Simulation summary

formula & symmetry & system & method & remark & result & measured \\
\hline
rhombohedral ordered Cd0.5Zn0.5O & R3m, #160 & (0001) in-plane biaxial strain of +2%, no out-of-plane cell relaxation & GGA-PBEsol & without LO-TO splitting & highest phonon wavenumber at q = 0 (without LO–TO splitting) 526 1/cm & - \\
trigonal Al2GaP3 & P3m1, #156 & - & r²SCAN & - & atomic volume 20.6 A^3/atom & - \\
tetragonal BBaCuLaO5 & P4bm, #100 & - & optB88-vdW & - & near-Fermi-level density of states (DOS, window half-width ≈ 0.4 eV) 0.105 states/eV per atom & - \\
hexagonal FeSi & P63/mmc, #194 & - & GGA-PBE & - & atomic volume 15.8 A^3/atom & - \\
In2TeP & Imma & - & SCAN & - & near-Fermi-level density of states (DOS, window half-width ≈ 0.2 eV) 0.222 states/eV per atom & - \\
MgPt3N3F3 & Pm & -1% biaxial strain in the (001) plane & DFT-LDA & - & atomic volume 12.6 A^3/atom & - \\
rhombohedral AuInSeTe & R3m, #160 & uniaxially strained by +2.4% along [0001] & GGA-PBE & - & calculated band gap Eg 0.00 eV & - \\
monoclinic Fe11LiO17 & Cm, #8 & - & PBE+U & - & lattice parameter a 10.40 angstrom; lattice constant b 5.995 angstrom; c-axis lattice parameter 12.62 angstrom; cell angle beta (conventional cell) 106.0 degrees & - \\
gamma-InSe & - & - & PET-MAD-S 1.6+D3(BJ) (machine-learned potential) & without LO-TO splitting & highest phonon wavenumber at q = 0 (without LO–TO splitting) 233 1/cm & highest zone-centre phonon 227 cm⁻¹ (gamma (layered), Raman) \\
orthorhombic Co3Cu2 & Immm, #71 & uniaxially strained by +0.8% along [100] & DFT-LDA & - & net spin moment 0.87 μ_B/atom & - \\
β′-AgZn & Pm-3m, #221 & - & GGA-PBEsol & - & atomic volume 15.2 A^3/atom & volume 15.72 Å³/atom (diffraction) \\
trigonal ordered CuIn0.5Al0.5O2 & P-3m1, #164 & - & GGA-PBE & without LO-TO splitting & highest phonon wavenumber at q = 0 (without LO–TO splitting) 718 1/cm & - \\
monoclinic BrNi3PSb2 & C2, #5 & - & MACE-MPA-0 (machine-learned potential) & - & atomic volume 18.8 A^3/atom & - \\
monoclinic ordered In0.8Ga0.2As0.4Sb0.6 & Cm, #8 & +1.5% (100) biaxial strain & GGA-PBEsol & - & d_max from Sb to its first coordination shell 2.851 angstrom; strain component in the direction normal to (100) -1.156 % & - \\
zinc-blende GaP & F-43m & - & MACE-MPA-0+D3(BJ) (machine-learned potential) & - & empirically estimated Vickers hardness 5.956 GPa; longitudinal wave velocity of the polycrystalline aggregate 5.724 km s⁻¹; transverse acoustic velocity vT in polycrystalline form 3.088 km s⁻¹; Debye temperature from elastic constants 376.7 K & Knoop hardness 964 kgf/mm² (zincblende), longitudinal speed of sound 6.3 km/s, transverse speed of sound 3.75 km/s, Debye temperature 445 K (cubic, 300 K) \\
hexagonal Ca5O6Zn & P-6m2, #187 & +1.5% (0001) biaxial strain & r²SCAN & - & strain component in the direction normal to (0001) -0.771 % & - \\